DFT results

According to DD-r2SCANH, an In atom occupying a Hf lattice site (In_{Hf}) in monoclinic HfO2 (sublattice concentration 1/8) has a calculated widest band gap in the vicinity of the Fermi level of 4.966 eV, a calculated energy separation between the highest filled and lowest empty states of 1.024 eV, a net magnetic moment of the simulation cell (spin only) of 1 Bohr magnetons and a largest atomic spin magnetic moment of 0.461 Bohr magnetons. When undoped HfO2 (monoclinic, P21/c) is measured, the band gap is 5.7 eV.
According to BEEF-vdW, a Cr atom occupying a Ni lattice site (Cr_{Ni}) (site 1 of 2) in Ni3GeS4 [#121] (sublattice concentration 1/12) (remark: doubtful) has a net magnetic moment of the simulation cell (spin only) of 1.773 Bohr magnetons.
According to DFT-HSE06, a (11-20)-oriented Cr4AuGaC2 surface [#187] (film 5.7 angstroms in thickness) has a N(E) within ~0.2 eV of EF of 0.250 states/eV per atom, a spin polarization near EF of 6.36 % and a largest atomic spin magnetic moment of 2.808 Bohr magnetons.
At the DFT-r2SCAN level, a (101)-oriented MgZrN2 surface [#141] (film 4.0 angstroms in thickness) shows an ionisation energy of 4.36 eV.
According to DD-r2SCANH, a S atom occupying a Cl lattice site (S_{Cl}) (12-fold site) in Ba2SrCl6 [#189] (x_S = 2.78%) (remark: doubtful) has a calculated widest band gap in the vicinity of the Fermi level of 3.867 eV.
According to optB88-vdW, a Zr atom occupying a Bi lattice site (Zr_{Bi}) (site 2 of 2) in Bi3Se4 [#166] (sublattice concentration 1/12) (remark: doubtful: it includes the strain energy of another functional's geometry) has a substitutional energy of -1.75 eV.
According to DFT-r2SCAN, a neutral Nb vacancy (V_{Nb}) (site 2 of 2) in HfTa3Nb2N6 [#156] (48 atoms per supercell) has an average outward movement of the atoms coordinating the defect site of 0.044 Å and a largest displacement of a host atom of 0.083 Å.
According to DFT-PBEsol, a (10-10)-oriented Fr2ThI6 surface [#164] (film 14.5 angstroms in thickness) has an ionisation energy of 5.55 eV.
According to DFT-HSE06, HfTi2ZrO [#123] (remark: doubtful: it includes the strain energy of another functional's geometry) has a mixing energy relative to Hf3ZrO and Ti3ZrO in the Pm-3m structure of 14.25 meV/atom.
According to DFT-PBEsol, a (10-10)-oriented ScPdP surface [#189] (film 11.3 angstroms in thickness) has a surface energy per unit area of 1.89 J/m2.
According to mBEEF, a (110)-oriented SnSe surface [#139] (film 12.1 angstroms in thickness) has a calculated Eg (direct) of 0.571 eV. As measured, bulk SnSe (orthorhombic (GeS-type, Pnma)) has a smallest direct gap of 1.07 eV (single crystal, 20 K, photoreflectance).
At the PET-OMat-S (machine-learned potential) level, PrY3Cu8P8 [#107] shows a volume of 16.0 A^3/atom.
According to DFT-HSE06, KAs2 [#12] has a heat of formation of -0.41 eV/atom. In the lab, KAs2 (phase not stated) shows a formation enthalpy of -127.2 kJ/mol (298 K).
According to DFT (LDA), a (100)-oriented LaIr2SnSb surface [#129] (film 8.8 angstroms in thickness) has a WF of 4.26 eV.
At the HISS level, an isolated sheet of CoO8Cl2 [#148] (layer count 1) shows a magnetization M of 0.27 μB per atom.
At the HISS level, a (100)-oriented film of Ca2AlF8 (ca. 13 Å thick, in the ordered crystal's own setting) shows a N(E) within ~0.2 eV of EF of 0.425 states/eV per atom.
At the DFT-r2SCAN level, Pb3CdTe4 [#65] shows a volume of 33.2 A^3/atom.
According to DFT-HSE06, Pd8Ga2Ge [Immm] has a N(E) within ~0.4 eV of EF of 0.288 states/eV per atom.
At the DFT-r2SCAN level, a neutral N interstitial (N_{i}) in SrMg6Al2 [#123] (72-atom simulation cell, with respect to the elemental phases) shows a ΔEf of -1.12 eV.
According to DFT-HSE06, a Li atom occupying a Mg lattice site (Li_{Mg}) (next to 2 Ca and 10 Mg) in CaMg14Hf [#187] (sublattice concentration 1/28) (remark: doubtful: it includes the strain energy of another functional's geometry) has a substitutional energy of -0.02 eV.
According to DFT (LDA), a (110)-oriented V2NiCu surface [#123] (film 7.0 angstroms in thickness) has a WF of 4.50 eV.
At the DFT-HSE06 level, AuGaS2 [#166] shows an a of 3.620 Å, a c of 21.47 Å, a volumetric mass density of 6.766 g/cc, an average nearest-neighbor distance ⟨dNN⟩ of 2.334 Å and a minimum interatomic distance of 2.295 Å.
According to DFT-PBEsol, a Zn atom occupying a Pt lattice site (Zn_{Pt}) in Ti3Rh2Pt2 [#12] (sublattice concentration 1/8) has a substitutional energy of 1.10 eV.
At the DFT-HSE06 level, ordered Cs0.75Rb0.25ScS2 [#160] shows a mixing energy relative to CsScS2 and RbScS2 in the R3m structure of 3.324 meV/atom.
According to SG4, neutral Pt on the W site (Pt_{W}) in WPt5 [#155] (24-atom supercell, Pt-rich conditions) (remark: doubtful: it includes the strain energy of another functional's geometry) has a ΔEf of -0.08 eV.
According to DFT-r2SCAN, an Al atom occupying a Ge lattice site (Al_{Ge}) (9-fold site) in Sc3Pd2Ge4 [#12] (sublattice concentration 1/12) has a N(E) within ~0.4 eV of EF of 0.418 states/eV per atom.
At the r2SCAN+D3(BJ) level, a neutral Sc vacancy (V_{Sc}) (site 1 of 4) in Y3Sc4InN8 [#8] (32 atoms per supercell) (remark: doubtful: the moment doesn't fit the electron count, so bands are partly filled on this k-mesh) shows a net magnetic moment of the simulation cell (spin only) of 1.431 Bohr magnetons and a largest atomic spin magnetic moment of 0.338 Bohr magnetons.
According to DFT-PBEsol, a (110)-oriented NbNiAl2 surface [#123] (film 6.0 angstroms in thickness) has a WF of 4.51 eV.
At the DFT-HSE06 level, Re substituting for Ga in Ga2S2Te [I41md] (1 in 16) shows a calculated widest band gap in the vicinity of the Fermi level of 1.439 eV and a calculated energy separation between the highest filled and lowest empty states of 1.439 eV.
According to DFT-r2SCAN, a vanadium atom occupying a Ru lattice site in Sr2TiRuO6 [#225] (sublattice concentration 1/4) has a N(E) within ~0.4 eV of EF of 0.193 states/eV per atom, a spin polarization near EF of -95.93 %, a net magnetic moment of the simulation cell (spin only) of 5 Bohr magnetons and a largest atomic spin magnetic moment of 1.131 Bohr magnetons.
At the DFT-PBEsol level, a neutral H interstitial in AuSn2Sb [R-3m] (28-atom cell, from the pure elements) shows a ΔEf of 0.72 eV.
According to DFT-HSE06, SrAg2Al2 [#129] (remark: doubtful: it includes the strain energy of another functional's geometry) has a heat of formation of -0.23 eV/atom.